Calculations on Al₆PAs₅ (space group #156) with r2SCAN yield a cell volume per atom of 22.5 Å3/atom.
With PBE, we obtain for Pb₂F₂ClBr (space group #99) (uniaxially strained by +3% along [100]) a cell volume per atom of 22.5 Å3/atom.
With PBE, we obtain for RbNaAu6S4 (space group Cm) a cell volume per atom of 27.4 Å3/atom.
With PET-MAD-S 1.6 (machine-learned potential), we obtain for hcp Cd (space group P63/mmc) a cell volume per atom of 22.3 Å3/atom. In experiments on it, the volume is 21.59 Å³/atom (diffraction).